compound & symmetry & system & experimental value & method & remark & result \\
\hline
HgZn2S2Te & P3m1 & neutral S-on-Hg antisite, 24-atom cell & - & HISS & doubtful: the moment doesn't fit the electron count, so bands are partly filled on this k-mesh & calculated largest Eg near the Fermi energy 0.798 eV; calculated HOMO-LUMO gap 0.000 eV; net spin magnetic moment per cell 1 μB; largest local spin magnetic moment μ_spin 0.245 μB \\
Ca2Br3Cl & Pm & Bi at the Ca position (next to 5 Br and 1 Cl), sublattice concentration 1/8 & - & DFT-r2SCAN & - & calculated largest Eg near the Fermi energy 2.119 eV; calculated HOMO-LUMO gap 1.413 eV \\
trirutile MgBi2O6 & - & Ag at the Bi position, sublattice concentration 1/8 & undoped MgBi2O6 (trirutile, P42/mnm): band gap = 1.66 eV (powder, UV-Vis diffuse reflectance) & DFT-HSE06 & - & calculated largest Eg near the Fermi energy 1.188 eV; calculated HOMO-LUMO gap 1.188 eV \\
TlNbOF4 & C2 & Ge at the Nb position, sublattice concentration 1/4 & - & GW (G0W0 from r2SCAN) & doubtful & calculated largest Eg near the Fermi energy 4.347 eV \\
CaLaFeSnO6 & Pc & N at the O position (site 6 of 6), sublattice concentration 1/24 & - & DFT-HSE06 & not the ground state & calculated largest Eg near the Fermi energy 2.102 eV; calculated HOMO-LUMO gap 2.102 eV; net spin magnetic moment per cell 19 μB; largest local spin magnetic moment μ_spin 4.177 μB \\
Sn3As2Se6 & P-3 & Pb at the Sn position (6-fold site), sublattice concentration 1/9 & - & DFT-HSE06 & - & calculated largest Eg near the Fermi energy 0.468 eV; calculated HOMO-LUMO gap 0.468 eV \\
Zn3Mo2O9 & P21/m & Re at the Zn position (site 3 of 3), sublattice concentration 1/6 & - & DFT-PBEsol & - & calculated largest Eg near the Fermi energy 1.740 eV; calculated HOMO-LUMO gap 0.143 eV \\
Cs2LiSb & Cmcm & P substituting for Sb, 1 in 8 & - & DD-r2SCANH & - & calculated largest Eg near the Fermi energy 2.070 eV; calculated HOMO-LUMO gap 2.070 eV \\
ZnAl2Te4 (zinc aluminum telluride) & P-42m & In at the Zn position, sublattice concentration 1/4 & - & HISS & - & calculated largest Eg near the Fermi energy 1.700 eV; calculated HOMO-LUMO gap 0.000 eV \\
Cs3RbBr4 & Cmmm & Se at the Br position (next to 5 Cs and 1 Rb), sublattice concentration 1/16 & - & HSEsol & - & calculated largest Eg near the Fermi energy 2.535 eV; calculated HOMO-LUMO gap 1.538 eV; net spin magnetic moment per cell 1 μB; largest local spin magnetic moment μ_spin 0.858 μB \\
wurtzite GaN & P63mc & - & band gap = 3.44 eV (2H, direct) & DFT-PBEsol & - & calculated largest Eg near the Fermi energy 1.901 eV; calculated HOMO-LUMO gap 1.901 eV \\
Cd5ZnS4Te2 & P3m1 & - & - & sX-LDA & - & calculated largest Eg near the Fermi energy 0.279 eV; calculated HOMO-LUMO gap 0.279 eV \\
SnB2O3F2 & P31m & Al at the Sn position, sublattice concentration 1/8 & undoped SnB2O3F2 (P31m): band gap = 5.1 eV (powder, UV-vis reflectance) & r2SCAN+rVV10 & - & calculated largest Eg near the Fermi energy 2.410 eV; calculated HOMO-LUMO gap 2.410 eV \\
Cs2UO4 & I4/mmm & V substituting for U, 1 in 5 & - & DFT-HSE06 & - & calculated largest Eg near the Fermi energy 3.049 eV; calculated HOMO-LUMO gap 0.351 eV; net spin magnetic moment per cell 1 μB; largest local spin magnetic moment μ_spin 0.206 μB \\
TeO2 (tellurium dioxide) & C2/c & Se at the Te position, sublattice concentration 1/8 & undoped TeO2 (α, P41212): optical gap = 3.75 eV & DFT-HSE06 & - & calculated largest Eg near the Fermi energy 3.787 eV; calculated HOMO-LUMO gap 3.787 eV \\
Sr2Zr3O8 & C2/m & - & - & DFT-HSE06 & - & calculated largest Eg near the Fermi energy 5.556 eV; calculated HOMO-LUMO gap 5.556 eV \\